First-principles data

compound & space group & system & method & remark & E$_{form}$ [eV/atom] & observed \\
\hline
CoNiAlIn & No. 139 & - & PET-OMat-S (machine-learned potential) & - & -0.21 & - \\
ZrTa & No. 65 & - & PBE & doubtful: it includes the strain energy of another functional's geometry & 0.17 & - \\
Al4As3P & P-43m & - & PET-OMAD-S+D3(BJ) (machine-learned potential) & - & -0.39 & - \\
CaPt$_{3}$O$_{4}$ & No. 223 & - & r²SCAN & doubtful: it includes the strain energy of another functional's geometry & -1.26 & - \\
CoNiSi$_{4}$ & No. 141 & - & LDA & doubtful: it includes the strain energy of another functional's geometry & -0.49 & - \\
ThGaSi & No. 119 & - & PBEsol & - & -0.65 & - \\
δ1-molybdenum mononitride & - & - & PBE & - & -0.34 & MoN (phase not stated): formation enthalpy = -70 kJ/mol, or -0.363 eV/atom \\
In$_{4}$AsP$_{2}$Sb & No. 121 & - & PBEsol & - & -0.14 & - \\
PdSe & P42/m & - & PBEsol & - & -0.33 & - \\
pyrite-type RhSe2 & Pa-3 & - & rev-vdW-DF2 & doubtful: it includes the strain energy of another functional's geometry & -0.41 & - \\
SnBi & No. 64 & - & MACE-MPA-0 (machine-learned potential) & - & 0.05 & - \\
FeB-type titanium monosilicide & No. 62 & - & BLYP & - & -0.56 & formation enthalpy = -143 kJ/mol (mass spectrometry) \\
HfZr$_{3}$O$_{8}$ & No. 121 & - & PBEsol & doubtful: it includes the strain energy of another functional's geometry & -3.52 & - \\
Hg$_{4}$ZnSe$_{5}$ & No. 160 & - & PBE & - & -0.28 & - \\
HfZrBr$_{8}$ & No. 3 & - & PW91 & doubtful: it includes the strain energy of another functional's geometry & -1.55 & - \\
SnGe$_{3}$Si$_{2}$N$_{8}$ & No. 6 & - & PET-MAD-S 1.6 (machine-learned potential) & - & -0.45 & - \\
Co$_{2}$AgCu & No. 8 & - & SevenNet-0 (machine-learned potential) & doubtful: it relaxed to a cell whose proportions differ from the given one's by over 8% & 0.28 & - \\
Mg3ZnSn2O8 & R-3m & - & PBE & - & -2.02 & - \\
HfWTe8 & P422 & - & PET-OMat-S (machine-learned potential) & - & -0.24 & - \\
2H-tin(IV) sulfide & No. 164 & - & LDA & doubtful: it includes the strain energy of another functional's geometry & -0.51 & formation enthalpy = -167 kJ/mol (298 K) \\
SrBiS$_{2}$F & No. 129 & sheet, 1 layer & vdW-DF & doubtful: it includes the strain energy of another functional's geometry & -1.94 & - \\
Sb$_{3}$Al$_{2}$GaP$_{2}$As$_{4}$ & No. 8 & - & PBEsol & - & -0.10 & - \\
FeB-type HfSi & Pnma & - & rVV10 & doubtful: it includes the strain energy of another functional's geometry & -0.69 & formation enthalpy = -142.26 kJ/mol, or -0.73719 eV/atom \\
HfSn$_{3}$S$_{8}$ & No. 12 & - & PBE & doubtful: it includes the strain energy of another functional's geometry & -0.60 & - \\
Al$_{4}$As$_{3}$Sb & No. 38 & - & PBE+D3(BJ) & doubtful: it includes the strain energy of another functional's geometry & -0.29 & - \\
bismuthyl bromide & No. 62 & - & PBEsol & - & -1.16 & BiOBr (P4/nmm): formation enthalpy = -297 kJ/mol \\
Os2P2NCl & Pc & - & PET-OMAD-S (machine-learned potential) & - & 0.03 & - \\
Sn$_{2}$SbGaTe$_{5}$ & No. 156 & - & rVV10 & - & -0.20 & - \\
MnFeB$_{2}$ & No. 31 & - & PBEsol & - & -0.51 & - \\
Sn$_{3}$Ge$_{9}$Si$_{4}$ & No. 156 & - & r²SCAN & doubtful: it includes the strain energy of another functional's geometry & 0.09 & - \\
Hf3SiO8 & R-3 & - & PBE & - & -3.03 & - \\
NbMn & No. 166 & - & MACE-MPA-0 (machine-learned potential) & - & 0.25 & - \\